DFT results

We ran PBEsol on orthorhombic tantalum tungsten molybdenum phosphide (TaWMoP3) (Amm2, No. 38) and found that its unit cell dimension a is 3.218 Å, its lattice constant b is 3.240 Å, its cell parameter along the c axis is 16.87 Å, its mass density is 10.45 g/cm³ and its average nearest-neighbour interatomic distance is 2.462 Å. When orthorhombic intermetallic Au3CuNi2Sn2 (Amm2, No. 38) is calculated with PBEsol, the unit cell dimension a is 4.093 Å, the lattice constant b is 5.665 Å, the cell parameter along the c axis is 11.22 Å, the mass density is 12.88 g/cm³, the average nearest-neighbour interatomic distance is 2.596 Å and the minimum first-shell coordination distance d_min of Sn is 2.609 Å. When orthorhombic intermetallic TaPt3 (Pmmn, No. 59) (-3% biaxial strain in the (001) plane) is calculated with r2SCAN, the unit cell dimension a is 4.452 Å, the lattice constant b is 5.404 Å, the cell parameter along the c axis is 5.045 Å, the mass density is 20.96 g/cm³, the average nearest-neighbour interatomic distance is 2.698 Å and the minimum first-shell coordination distance d_min of Pt is 2.694 Å. In the lab, TaPt3 (Pmmn) shows a = 4.56, b = 5.538, c = 4.874 Å (diffraction, on the paper's own axes). When tetragonal CsAuI3 (I4/mmm) is calculated with r2SCAN, the unit cell dimension a is 8.363 Å, the cell parameter along the c axis is 12.26 Å, the mass density is 5.506 g/cm³ and the average nearest-neighbour interatomic distance is 2.967 Å. Measurements on it find a = 8.285, c = 12.085 Å (tetragonal distorted perovskite, single crystal, 298 K, single-crystal X-ray diffraction). When monoclinic intermetallic Nb2TiRe (P2/m, No. 10) (+2.4% biaxial strain in the (001) plane) is calculated with PBEsol, the unit cell dimension a is 2.874 Å, the lattice constant b is 4.624 Å, the cell parameter along the c axis is 5.116 Å, the mass density is 10.49 g/cm³, the average nearest-neighbour interatomic distance is 2.653 Å and the minimum first-shell coordination distance d_min of Ti is 2.654 Å. When TiZrS4 (P3m1) is calculated with PBE+D3(BJ), the unit cell dimension a is 3.515 Å, the cell parameter along the c axis is 11.43 Å, the mass density is 3.631 g/cm³, the average nearest-neighbour interatomic distance is 2.488 Å, the minimum first-shell coordination distance d_min of Ti is 2.442 Å and the maximum distance from Ti to its first-shell neighbors is 2.447 Å. When tetragonal magnesium cadmium zinc oxide (Mg2CdZnO4) (P4/mmm, No. 123) (+2% biaxial strain in the (110) plane) is calculated with PBEsol, the unit cell dimension a is 4.416 Å, the cell parameter along the c axis is 4.490 Å, the mass density is 5.511 g/cm³, the average nearest-neighbour interatomic distance is 2.208 Å, the minimum first-shell coordination distance d_min of Mg is 2.208 Å and the maximum distance from Mg to its first-shell neighbors is 2.245 Å. When a two-dimensional (2D) nanosheet of Mo1 Re1 S2 Te2 is calculated with PBEsol, the unit cell dimension a is 3.241 Å, the lattice constant b is 5.729 Å, the average nearest-neighbour interatomic distance is 2.483 Å, the separation of the outermost nuclei along the surface normal is 3.609 Å, the minimum first-shell coordination distance d_min of Mo is 2.393 Å and the maximum distance from Mo to its first-shell neighbors is 2.470 Å. We ran r2SCAN on monoclinic hafnium zirconium titanium oxide (HfZrTi2O8) (Pm, No. 6) and found that its unit cell dimension a is 5.290 Å, its lattice constant b is 3.392 Å, its cell parameter along the c axis is 7.399 Å, its mass density is 6.340 g/cm³, its average nearest-neighbour interatomic distance is 1.977 Å and its lattice parameter β (conventional cell) is 103.3 deg. We ran PBE+U on orthorhombic Ge2 Mn1 O6 Rb2 (C2221, No. 20) and found that its unit cell dimension a is 6.771 Å, its lattice constant b is 10.29 Å and its cell parameter along the c axis is 11.21 Å. We ran PBEsol on trigonal Ba1 Mg1 Na2 O8 P2 (P-3m1, No. 164) and found that its unit cell dimension a is 5.323 Å, its cell parameter along the c axis is 6.927 Å, its mass density is 3.884 g/cm³ and its average nearest-neighbour interatomic distance is 1.781 Å. Measurements on Ba1 Mg1 Na2 O8 P2 (P-3m1) find a = 5.305, c = 6.986 Å (X-ray diffraction). We ran PBEsol on trigonal As1 Ga1 In1 P1 (P3m1, No. 156) (+2.25% uniaxial strain along [0001]) and found that its unit cell dimension a is 4.051 Å, its cell parameter along the c axis is 6.855 Å, its mass density is 4.951 g/cm³, its average nearest-neighbour interatomic distance is 2.447 Å, its minimum first-shell coordination distance d_min of P is 2.389 Å and its maximum distance from P to its first-shell neighbors is 2.525 Å. When tetragonal Br4 Cd3 F2 (I4/mmm, No. 139) (at 4.5 GPa) is calculated with PBE, the unit cell dimension a is 7.718 Å, the cell parameter along the c axis is 8.401 Å, the mass density is 4.612 g/cm³, the average nearest-neighbour interatomic distance is 2.418 Å, the minimum first-shell coordination distance d_min of Cd is 2.100 Å and the maximum distance from Cd to its first-shell neighbors is 2.672 Å. We ran PBE+D3(BJ) on hexagonal Cl1 P1 W1 (P-6m2, No. 187) and found that its unit cell dimension a is 3.010 Å, its cell parameter along the c axis is 12.94 Å, its mass density is 8.185 g/cm³ and its average nearest-neighbour interatomic distance is 2.504 Å. We ran PBE+D3(BJ) on TaWSe4 (P-6m2) and found that its unit cell dimension a is 3.363 Å, its cell parameter along the c axis is 12.55 Å, its mass density is 9.195 g/cm³ and its average nearest-neighbour interatomic distance is 2.565 Å. When W0.50Ta0.50Se2 (alloy, CdCl2 type, R-3m) is measured, the density is 8.999 g/cm³ (powder, X-ray density). We ran PBE on baddeleyite-type TiO2 (P21/c, No. 14) and found that its unit cell dimension a is 4.856 Å, its lattice constant b is 4.907 Å, its cell parameter along the c axis is 5.104 Å, its mass density is 4.432 g/cm³, its average nearest-neighbour interatomic distance is 1.910 Å and its lattice parameter β (conventional cell) is 100.2 deg. In the lab, TiO2 (P21/c) shows a density of 4.72 g/cm³ (akaogiite). We ran rVV10 on monoclinic Fe1 P1 S3 (C2/m, No. 12) (+1.5% biaxial strain in the (001) plane) and found that its unit cell dimension a is 6.039 Å, its lattice constant b is 10.50 Å, its cell parameter along the c axis is 6.656 Å, its mass density is 3.022 g/cm³, its average nearest-neighbour interatomic distance is 2.161 Å and its minimum first-shell coordination distance d_min of Fe is 2.529 Å. Measurements on Fe1 P1 S3 (C2/m) find a = 5.95 Å (on the paper's own axes). Measurements on unstrained Fe1 P1 S3 (C2/m) find a density of 3.1 g/cm³ (X-ray density, X-ray diffraction). We ran r2SCAN on hexagonal Co6 Ge3 Si3 Zr1 (P-6m2, No. 187) and found that its unit cell dimension a is 4.944 Å, its cell parameter along the c axis is 7.601 Å, its mass density is 7.708 g/cm³, its average nearest-neighbour interatomic distance is 2.378 Å, its minimum first-shell coordination distance d_min of Zr is 2.610 Å and its maximum distance from Zr to its first-shell neighbors is 3.143 Å. We ran r2SCAN on SrZn2Ge2 (I4/mmm) (-1% biaxial strain in the (001) plane) and found that its unit cell dimension a is 4.342 Å, its cell parameter along the c axis is 10.63 Å, its mass density is 6.024 g/cm³, its average nearest-neighbour interatomic distance is 2.714 Å, its minimum first-shell coordination distance d_min of Sr is 3.324 Å and its maximum distance from Sr to its first-shell neighbors is 3.432 Å. In experiments on unstrained SrZn2Ge2 (I4/mmm), a = 4.391, c = 10.632 Å (powder XRD). When MgCdZn2Si2O8 (C2) (-1.5% biaxial strain in the (010) plane) is calculated with r2SCAN, the unit cell dimension a is 9.505 Å, the lattice constant b is 7.206 Å, the cell parameter along the c axis is 6.484 Å, the mass density is 4.484 g/cm³, the average nearest-neighbour interatomic distance is 1.741 Å and the minimum first-shell coordination distance d_min of Cd is 2.131 Å. We ran PBE on monoclinic intermetallic Dy2MnCu6Zn3 (P2/m, No. 10) and found that its unit cell dimension a is 5.092 Å, its lattice constant b is 4.187 Å, its cell parameter along the c axis is 8.906 Å and its lattice parameter β (conventional cell) is 90.10 deg. We ran PBEsol on β-Sn3N4 (P63/m) (+1% biaxial strain in the (0001) plane) and found that its unit cell dimension a is 8.920 Å, its cell parameter along the c axis is 3.418 Å, its mass density is 5.812 g/cm³, its average nearest-neighbour interatomic distance is 2.038 Å, its minimum first-shell coordination distance d_min of Sn is 2.037 Å and its maximum distance from Sn to its first-shell neighbors is 2.069 Å. Measurements on unstrained Sn3N4 (γ, spinel, Fd-3m) find a density of 7.42 g/cm³. We ran r2SCAN on trigonal tantalum ruthenium nitride (TaRu2N3) (P-3m1, No. 164) (at 9 GPa) and found that its unit cell dimension a is 3.208 Å, its cell parameter along the c axis is 6.574 Å, its mass density is 12.05 g/cm³, its average nearest-neighbour interatomic distance is 2.124 Å and its mean Ru-site bond distance (CN = 6) is 2.146 Å. When rock salt ZrN (Fm-3m, No. 225) (at 2 GPa) is calculated with PBEsol, the unit cell dimension a is 4.533 Å, the mass density is 7.504 g/cm³, the average nearest-neighbour interatomic distance is 2.266 Å, the minimum first-shell coordination distance d_min of Zr is 2.266 Å, the maximum distance from Zr to its first-shell neighbors is 2.266 Å and the volume change is -0.726 %. When ZrN (fcc, Fm-3m) at ambient pressure is measured, the density is 7.32 g/cm³. When ZrN (rock salt, Fm-3m) at ambient pressure is measured, a = 4.61 Å.